Sr3Al3Ge2TaO14 [P321] (on the lattice of Sr3Ga3Ge2TaO14) was studied in DD-RSH-CAM, where its calculated smallest direct gap equals 7.874 eV.

SiAs2O7 [P6_3/m] was studied in HSE06, where its calculated smallest direct gap equals 5.341 eV.

Rb2KAg3Sb2 [R-3m] (-2% biaxial strain in the (10-10) plane) was studied in PBEsol+D3, where its calculated smallest direct gap equals 1.295 eV.

SrGeF6 [R-3] was studied in HSE06, where its calculated smallest direct gap equals 8.740 eV.

Within HSE06, In2Ga3Al2P7 [R3m] (+0.75% uniaxial strain along [1-100]) is found to have a calculated smallest direct gap of 1.929 eV.

Ca2TiO4 [I4/mmm] was studied in HSE06, where its calculated smallest direct gap equals 3.798 eV.

Within HSE06, SrZn2F6 [C2/m] is found to have a calculated smallest direct gap of 7.197 eV.

WMo3Se8 [P-6m2] (-2% biaxial strain in the (0001) plane) was studied in evGW0@r²SCAN, where its calculated smallest direct gap equals 2.264 eV.

Mg2GeO4 [I-42d] (+3% biaxial strain in the (001) plane, other dimensions held) was studied in r2SCAN, where its calculated smallest direct gap equals 3.681 eV. As measured, Mg2GeO4 (spinel, Fd-3m) has an optical gap of 5.1 eV (film, spectroscopic ellipsometry).

MgHgCd2Te4 [R3m] (on the lattice of MgHgZn2Te4) was studied in HSE06, where its calculated smallest direct gap equals 1.408 eV and its harmonic average of the effective mass of holes over crystal directions equals 0.225 m_0.

Within DD-PBE0, SiN2 [Pa-3] (+1.2% biaxial strain in the (001) plane) is found to have a calculated smallest direct gap of 7.391 eV.

Within PBE0, CdS [R3m] is found to have a calculated smallest direct gap of 2.816 eV. In experiments on CdS (P63mc), the band gap is 2.42 eV (bulk).

Within sX-LDA, BaSrLaTaO6 [Cm] (-1.5% uniaxial strain along [001]) is found to have a calculated smallest direct gap of 5.036 eV.

LiCd2GaTe4 [I-42m] was studied in HSE06, where its calculated smallest direct gap equals 2.171 eV and its harmonic average of the effective mass of holes over crystal directions equals 0.310 m_0.

Within GW (G0W0 from r²SCAN), γ-InSe [R3m] is found to have a calculated smallest direct gap of 1.417 eV. When it is measured, the smallest direct gap is 1.35 eV (rhombohedral).

Within rVV10, C4H8Cl2N8Zn [P2_1/c] (at 6 GPa) is found to have a calculated smallest direct gap of 4.123 eV.

Cs4Ge2Cl4IBr3 [Amm2] was studied in LDA, where its calculated smallest direct gap equals 1.587 eV.

In7P4As3 [R3m] was studied in TASK, where its calculated smallest direct gap equals 1.009 eV.

Within revTPSS, Ba2AgSbO6 [I4/m] is found to have a calculated smallest direct gap of 1.160 eV.

CuAg3Mo2Te8 [F222] (-1% biaxial strain in the (010) plane) was studied in HSE06, where its calculated smallest direct gap equals 0.496 eV.

Within r2SCAN, Sc2Sb2Se3Te3 [Pm] (remark: doubtful: the cells may differ in a second way, such as a distortion that only some of them made, so their differences needn't come from the stated change) is found to have a calculated smallest direct gap of 0.615 eV.

Y3Sc3In2N8 [P2/m] was studied in HSE06, where its calculated smallest direct gap equals 1.836 eV.

Within SOGGA, Ba2PbO2S2 [P2_1/m] (on the lattice of Ba2GeO2S2) is found to have a calculated smallest direct gap of 1.140 eV.

MgPb5Se6 [R32] was studied in r2SCAN, where its calculated smallest direct gap equals 1.557 eV.

Within PBEsol, alpha-MoO3 is found to have a calculated smallest direct gap of 2.704 eV. As measured, MoO3 (orthorhombic alpha-MoO3, Pnma) has a smallest direct gap of 3.2 eV (nanostructure, diffuse reflectance spectroscopy).

SrPb5Te6 [C2/m] (-3% biaxial strain in the (001) plane) was studied in revPBE0, where its calculated smallest direct gap equals 2.043 eV.

C20H28Br2O4 [P21/c] was studied in rVV10, where its calculated smallest direct gap equals 3.704 eV.

SnZn2F6 [P-62m] was studied in r2SCAN, where its calculated smallest direct gap equals 3.759 eV.

Within mBJ, paraelectric BaAl2O4 (-2.4% biaxial strain in the (0001) plane) is found to have a calculated smallest direct gap of 6.742 eV. In experiments on unstrained BaAl2O4 (P63), the band gap is 5.8 eV (approximate).

Within r2SCAN, C6H5FN2O2 [P2_1/c] is found to have a calculated smallest direct gap of 2.807 eV.

Within r2SCAN, GeBi2Sb2S7 [P-3m1] is found to have a calculated smallest direct gap of 0.722 eV.

Within B3LYP, Pb2STe [Amm2] is found to have a calculated smallest direct gap of 1.542 eV.